gallium-I, -3.6% biaxial strain in the (001) plane
functional: RPBE
remark: without LO-TO splitting
top optical phonon: 230 cm-1
measured: unstrained Ga (Cmce): highest zone-centre phonon 246 cm⁻¹ (Raman scattering)

BaMnSb$_{2}$ in I4/mmm, +1% uniaxial strain along [110]
functional: DFT (PBEsol)
net moment: 0.00 μB/atom

monoclinic HfO2 in P21/c, +3% uniaxial strain along [010], other dimensions held
functional: DFT (PBE)
hole mass (harmonic mean over directions): 2.646 m_e
energy relative to the unstrained cell: 11.69 meV/atom
uniaxial stress, positive in tension: 10.77 GPa

LaBiAl$_{2}$O$_{6}$ in R32, +1.5% biaxial strain in the (0001) plane
functional: PET-OMAD-S (machine-learned potential)
energy relative to the unstrained cell: 6.416 meV/atom
mean in-plane stress, positive in tension: 6.106 GPa

Nb$_{2}$CN in Pmm2, +2% biaxial strain in the (100) plane, other dimensions held
functional: SevenNet-l3i5 (machine-learned potential)
lowest optical phonon at the zone centre (negative if imaginary): 138.6 cm⁻¹

Ca2AsH in P4/mmm
functional: DFT (PBEsol)
energy of formation: -0.92 eV/atom

silica in P6$_{4}$22, +0.8% biaxial strain in the (0001) plane
functional: DFT (PBEsol)
volume: 13.9 Å³/atom
measured: unstrained SiO2 (P6222): volume 13.23 Å³/atom (diffraction)

TaWS$_{2}$Se$_{2}$, nanosheet
functional: PW91
density of states within about 0.2 eV of the Fermi level: 0.530 states/eV per atom

rock-salt lead selenide in Fm$\bar{3}$m
functional: PET-MAD-S 1.6 (machine-learned potential)
volume: 29.6 Å³/atom
measured: volume 28.45 Å³/atom (120 K, diffraction)

W$_{3}$MoO$_{12}$ in P4
functional: SevenNet-l3i5 (machine-learned potential)
volume: 14.4 Å³/atom

Ir$_{2}$RhNiAl$_{4}$ in P4mm
functional: SevenNet-0 (machine-learned potential)
elastic constant C44: 55.17 GPa

Sr$_{2}$HfZrO$_{6}$ in P4/mmm, at 10 GPa
functional: hybrid DFT (HSE06)
calculated band gap: 5.21 eV

HfSnSe$_{3}$Te in Cm, +3% biaxial strain in the (100) plane
functional: PBE+D3(BJ)
lattice constant a: 13.95 Å
lattice constant b: 3.854 Å
lattice constant c: 7.102 Å
density: 6.681 g/cm³
mean distance to the nearest neighbour: 2.740 Å
shortest distance from Hf to its first shell of neighbours: 2.668 Å

CdLiBi in P4/nmm
functional: DFT (r2SCAN)
calculated band gap: 0.00 eV

TmMnAl$_{3}$ in Pnma
functional: DFT (PBE)
volume: 18.0 Å³/atom

rock-salt cadmium oxide, at 3 GPa
functional: PET-OMat-S (machine-learned potential)
volume: 13.4 Å³/atom
measured: CdO (Fm-3m) at ambient pressure: volume 12.94 Å³/atom (diffraction)